DFT results

Compound & Space group & Case & observed & Functional & Remark & Result \\
\hline
cubic InVO₄ & F4̄3m, no. 216 & - & - & hybrid DFT (HSE06) & - & formation energy from the elements -2.03 eV/atom \\
cubic Sr₃GeO & Pm3̄m, no. 221 & same cell size and shape as Ca₃GeO & - & DFT-PBEsol & - & softest optical mode frequency at q = 0 (negative if unstable) 58.10 cm-1 \\
Hf3ZrO8 & P1 & - & - & DFT-PBEsol & - & conduction-band effective mass 1.34 mₑ \\
SrLi2SiTe4 & I-42m & - & - & PBEsol+D3(BJ) & - & computed VBM–CBM gap 0.27 eV \\
rhombohedral ZnSe & R3m, no. 160 & - & ZnSe (F-43m): electronic permittivity 6.1 (300 K), refractive index 2.43 (below the gap) & r2SCAN+D3(BJ)-ATM & - & mean electronic dielectric constant ε∞ 6.331; long-wavelength index of refraction (isotropic average) 2.516 \\
tetragonal Hf₂CrIn & P4/mmm, no. 123 & +0.8% axial strain in the [100] direction & - & DFT-PBEsol & - & density of states within about 0.2 eV of the Fermi energy 0.717 states/eV per atom; Fermi-surface average of vF 3.238 10⁵ m/s; ΔE vs. the undeformed cell 0.475 meV/atom; longitudinal stress in uniaxial tension (+) or compression (−) 0.996 GPa \\
cotunnite (PbCl2) & Pnma & - & - & DFT (r2SCAN) & - & largest Pb–ligand distance in the first coordination shell 3.124 Å \\
orthorhombic CsNa₂P & Pmmn, no. 59 & - & - & PBEsol+D3(BJ) & - & bulk modulus B0 20 GPa \\
cubic K₂YO₆Cl & Fm3̄m, no. 225 & - & - & DFT-PBEsol & - & shear modulus (VRH average) 85.85 GPa; VRH Young's modulus 210.3 GPa; c11 254.6 GPa; c12 63.95 GPa; c44 80.05 GPa; Poisson's ratio (Voigt–Reuss–Hill average) 0.225 \\
HgCd2SSe2 & P3m1 & - & - & DFT (LDA) & - & mean atomic volume 26.2 A^3/atom \\
tetragonal Ca₂H₂BrI & P4mm, no. 99 & - & - & DFT-PBEsol & - & mean atomic volume 21.0 A^3/atom \\
tetragonal La₂CuGaSb & P4/mmm, no. 123 & - & - & r2SCAN+rVV10 & - & mean atomic volume 27.6 A^3/atom \\
orthorhombic ordered Hg₀.₄Zn₀.₆S₀.₄Te₀.₆ & Imm2, no. 44 & +2% axial strain in the [100] direction & - & DFT-PBEsol & - & softest optical mode frequency at q = 0 (negative if unstable) 11.45 cm-1 \\
Y2PBi & P4/nmm & - & - & DFT-PBEsol & - & mean atomic volume 29.2 A^3/atom \\
orthorhombic LaSbS₂F₂ & Pmn2₁, no. 31 & (001) in-plane biaxial strain of +1.5% & - & DFT (r2SCAN) & doubtful: two programs disagree under PBEsol & shortest La–X distance (X in the first shell) 2.382 Å \\
monoclinic ordered Zn₀.₅Cd₀.₅S₀.₅Se₀.₅ & Cm, no. 8 & - & Zn0.5Cd0.5S0.5Se0.5 (wurtzite, P63mc): band gap 2.45 eV (film, 300 K, optical transmission) & GW (G0W0 from HSE06) & - & computed VBM–CBM gap 2.55 eV \\
rhombohedral HfSn₂S₆ & R3̄, no. 148 & 1.5 GPa & - & DFT (LDA) & - & computed VBM–CBM gap 0.28 eV \\
Mo6AlGe & Pm-3 & - & - & DFT (r2SCAN) & - & a-axis lattice constant 4.940 Å; ρ_calc 9.303 g/cc; avg. NN distance rNN 2.542 Å \\
monoclinic Pb₃HgTe₄ & C2/m, no. 12 & - & - & PET-OMAD-S (machine-learned potential) & - & mean atomic volume 31.7 A^3/atom \\
NaCl-type CdS & - & (110) in-plane biaxial strain of +0.5% & - & DFT (r2SCAN) & - & softest optical mode frequency at q = 0 (negative if unstable) 128.1 cm-1 \\
stannite-type Cu₂CdSnS₄ & - & 6 GPa & - & hybrid DFT (HSE06) & - & mean atomic volume 20.0 A^3/atom \\
hexagonal ZrS₂ & P6₃mc, no. 186 & - & ZrS2 (1T, P-3m1): band gap 1.68 eV & rev-vdW-DF2 & - & computed VBM–CBM gap 0.88 eV \\
hexagonal CrP₂ & P6̄m2, no. 187 & - & - & MS2 & - & formation energy from the elements -0.22 eV/atom \\
orthorhombic HfTaNb & Imma, no. 74 & - & - & DFT-PBEsol & without LO-TO splitting & highest phonon wavenumber at q = 0 (without LO–TO splitting) 274 cm-1 \\